Q: What does GLLB-SC give for Be₂CdS₂Se (Imm2) (under uniaxial strain of +0.8% in the [100] direction)?
A: The theoretical energy gap is 3.17 eV.

Task: estimate the AM05 result for potassium lutetium oxide (KLuO₂) (P6₃/mmc).
Answer: softest optical mode frequency at q = 0 (negative if unstable) 39.07 cm-1

Q: What does PBEsol give for the Ag-Al compound AgAl (P4mm)?
A: The density of states within about 0.2 eV of the Fermi energy is 0.343 states/eV per atom.

Q: What does LDA give for magnesium cadmium selenide (MgCd₄Se₅) (R3m) ((0001) in-plane biaxial strain of +2.4%, no out-of-plane cell relaxation)?
A: The E_strained − E_unstrained is 11.65 meV/atom and the average in-plane stress (σxx + σyy)/2 (tensile > 0) is 2.716 GPa.

Q: What does PET-OMat-S+D3(BJ) (machine-learned potential) give for calcium sodium sulfide (CaNa₂S₂) (P-3m1)?
A: The bulk elastic modulus is 43 GPa.

Q: What does r²SCAN give for Cu₂MgO₄Si (C2/m)?
A: The softest optical mode frequency at q = 0 (negative if unstable) is 115.7 cm-1, the average high-frequency dielectric constant is 5.249 and the long-wavelength index of refraction (isotropic average) is 2.291.

Q: What does GW (G₀W₀@HSE06) give for AsBr₃I₂Sn₄ (C2/m)?
A: The theoretical energy gap is 1.03 eV.

Task: estimate the MACE-MPA-0+D3(BJ) (machine-learned potential) result for CdKO₄P (I-4).
Answer: VRH shear modulus G 7.89 GPa, VRH-averaged elastic modulus E 22.40 GPa, C11 75.65 GPa, C12 34.53 GPa, C13 37.90 GPa and C33 51.54 GPa

Task: estimate the r²SCAN result for cobalt platinum fluoride (CoPtF₆) (R-3).
Answer: cell volume per atom 12.3 A^3/atom
When it is measured, the volume is 12.46 Å³/atom (diffraction).

Q: What does PBEsol give for cesium gold zinc telluride (CsAuZnTe₂) (Cmme) (remark: without LO-TO splitting)?
A: The ω_max(Γ) is 194 cm-1.

Task: estimate the DSH result for barium magnesium oxide (Ba₂MgO₃) (Immm).
Answer: theoretical smallest direct gap 4.694 eV

Q: What does r2SCAN+SOC give for AlCuGa₂Ir₂Ti₃ (Amm2)?
A: The cell volume per atom is 14.7 A^3/atom.

Task: estimate the optB88-vdW result for calcium tin sulfide (Ca₂SnS₃) (P-3m1).
Answer: electron effective mass 0.34 m_0

Task: estimate the r²SCAN result for MgY2F8 (C2/m).
Answer: theoretical smallest direct gap 8.199 eV

Task: estimate the r2SCAN+D3(BJ) result for BCl (P42/nmc) (at 1.5 GPa) (remark: without LO-TO splitting).
Answer: ω_max(Γ) 1389 cm-1
In the lab, BCl (P42/nmc) at ambient pressure shows a highest zone-centre phonon of 1302 cm⁻¹ (Raman and infrared spectroscopy).

Q: What does MACE-MPA-0 (machine-learned potential) give for the Mg-Nb-Pd compound Mg₂NbPd₃ (P4/mmm)?
A: The C44 is 73.60 GPa, the ν_VRH is 0.303, the longitudinal sound speed in the polycrystalline material is 4.903 km/s, the transverse sound velocity vt of the polycrystalline aggregate is 2.605 km/s and the Debye temperature from elastic constants is 342.9 K.